First-principles data

We ran SOGGA on MgHfAu2 (No. 225) (at the lattice parameters of MgHfPd2) and found that its lowest optical-branch frequency at the BZ center (negative for an imaginary mode) is 89.67 cm⁻¹.

We ran r²SCAN on K2CdSiSe4 (No. 121) (at the lattice parameters of Ag2CdSiSe4) and found that its theoretical minimum direct energy gap is 2.085 eV.

We ran rVV10 on ReVS3Te (No. 156) and found that its second-order elastic constant C13 is 11.09 GPa, its second-order elastic constant C33 is 58.56 GPa, its second-order elastic constant C44 is 9.44 GPa, its highest spin magnetic moment among all atomic sites is 0.642 μB and its Poisson's ratio (Voigt–Reuss–Hill average) is 0.351.

We ran HSE on PbSn4SeTe4 (No. 107) and found that its cell volume per atom is 32.1 Å3/atom.

We ran r²SCAN+SOC on Al3GaC2O2 (No. 42) (+1.6% strain along [010], no Poisson relaxation) and found that its elastic strain energy is 2.604 meV/atom and its axial stress under uniaxial loading (tensile positive) is 4.482 GPa.

When CaSiO2S (No. 99) is calculated with GGA-PBEsol, the cell volume per atom is 13.2 Å3/atom.

We ran mBJ on Ba2ScSbO6 (Fm-3m) (on the lattice of Ba2GaSbO6) and found that its theoretical electronic band gap is 4.92 eV. Experimentally, unstrained Ba2ScSbO6 (Fm-3m) has a band gap of 4.2 eV (powder, diffuse reflectance).

When CaCdVO4 (No. 8) is calculated with r²SCAN, the lowest optical-branch frequency at the BZ center (negative for an imaginary mode) is -86.50 cm⁻¹.

We ran OFR2 on CaYIr4 (F-43m) (+1% biaxial strain in the (001) plane) and found that its cell volume per atom is 17.8 Å3/atom.

When CaAgInSe3 (Cm) is calculated with optB86b-vdW, the theoretical electronic band gap is 0.37 eV.

We ran optPBE-vdW on Al2Si2TeS (P2/m) and found that its effective mass of electrons is 0.38 m_e.

When RbTlSe (No. 160) is calculated with HSE, the formation energy per atom is -0.79 eV atom⁻¹.